Computed values

[DFT-r2SCAN] HfPd6Zn (P4/mmm), +1.5% biaxial strain in the (001) plane: calculated electronic band gap = 0.00 eV
[HSE06+D3(BJ)] ZnF2 (R-3m): calculated electronic band gap = 6.25 eV [experimental value: ZnF2 (P42/mnm): band gap 7.0 eV]
[DFT-r2SCAN] ordered Cs0.5Li0.5I (No. 129), -3% uniaxial strain parallel to [001]: calculated electronic band gap = 4.33 eV
[DFT-r2SCAN] PdAgSn4 (No. 123): calculated electronic band gap = 0.00 eV
[HSEsol] ZrTaN (No. 129): calculated electronic band gap = 0.00 eV
[rSCAN] Ag2TlPBr6 (No. 148): calculated electronic band gap = 2.14 eV
[DFT-PBEsol] lithium niobite (LiNbO2), (11-20) biaxial strain, ε = +0.8%: calculated electronic band gap = 1.58 eV
[DFT-HSE06] PbGeO4 (No. 119), in the unit cell of SnGeO4: calculated electronic band gap = 2.00 eV
[M11-L] LiSrP (No. 194), in the unit cell of LiBaP: calculated electronic band gap = 1.40 eV
[DFT-HSE06] CaYCo2Ge2 (No. 164): calculated electronic band gap = 0.00 eV
[sX-LDA] YNbS4 (P2/c): calculated electronic band gap = 1.15 eV
[DFT-HSE06] AuLi4 (No. 139), in the unit cell of AuMg4 (remark: doubtful: it relaxed to a cell whose proportions differ from the given one's by over 8%): calculated electronic band gap = 0.00 eV
[BLYP] MoCo5 (No. 65), in the unit cell of MoPd5 (remark: doubtful): calculated electronic band gap = 0.00 eV
[PBE0] ZrPd2O6 (No. 162): calculated electronic band gap = 3.50 eV
[DFT-HSE06] In2AlP2As (No. 8): calculated electronic band gap = 1.70 eV
[DFT (LDA)] ordered In0.75Ga0.25Te0.5Se0.5 (No. 8): calculated electronic band gap = 0.17 eV
[DFT (LDA)] ordered Zn2BiI0.5Br0.5 (No. 82) (remark: doubtful: the gap is so narrow that the bands may be crossed or inverted): calculated electronic band gap = 0.04 eV
[v2-sregTM] Zr2N2Se (No. 194), (0001) biaxial strain, ε = +0.5%: calculated electronic band gap = 0.51 eV
[WC] ZrTaFeAl3 (R3m): calculated electronic band gap = 0.00 eV
[GLLB-SC] BaSrTiTe4 (No. 11): calculated electronic band gap = 1.99 eV
[r²SCAN0] orthorhombic CuGeO3 (remark: not the ground state): calculated electronic band gap = 4.52 eV [experimental value: band gap 3.5 eV (orthorhombic chain germanate, optical absorption)]
[HSE12s] Zr2MoCN (No. 5): calculated electronic band gap = 0.00 eV
[WC] RuSn2 (I4/mcm), +2% biaxial strain in the (110) plane: calculated electronic band gap = 0.00 eV
[rSCAN] Zr3FeO (Pm-3m) (remark: not the ground state): calculated electronic band gap = 0.00 eV
[PBE0] Sc2InBN4 (No. 6): calculated electronic band gap = 2.79 eV
[r²SCANh] ScAuGe (No. 216), +1.6% strain along the [111] axis, no transverse cell relaxation: calculated electronic band gap = 0.64 eV
[DFT-r2SCAN] CaMg2N2 (No. 164), -1.5% uniaxial strain parallel to [0001]: calculated electronic band gap = 2.83 eV [experimental value: unstrained CaMg2N2 (trigonal P-3m1): band gap 3.2 eV (powder, 300 K, diffuse reflectance)]
[r²SCAN0] ordered AlAs0.6Sb0.4 (No. 44), (001) biaxial strain, ε = +1%: calculated electronic band gap = 2.27 eV
[WC] Cu2AlBSe4 (No. 82): calculated electronic band gap = 1.28 eV
[HISS] YZrIr2Al (No. 22): calculated electronic band gap = 0.00 eV
[DFT-HSE06] Bi2O2Se (I4/mmm), +4.5% shear strain between [001] and [110]: calculated electronic band gap = 1.19 eV
[HSE12] NbCoPdSi2 (No. 119): calculated electronic band gap = 0.00 eV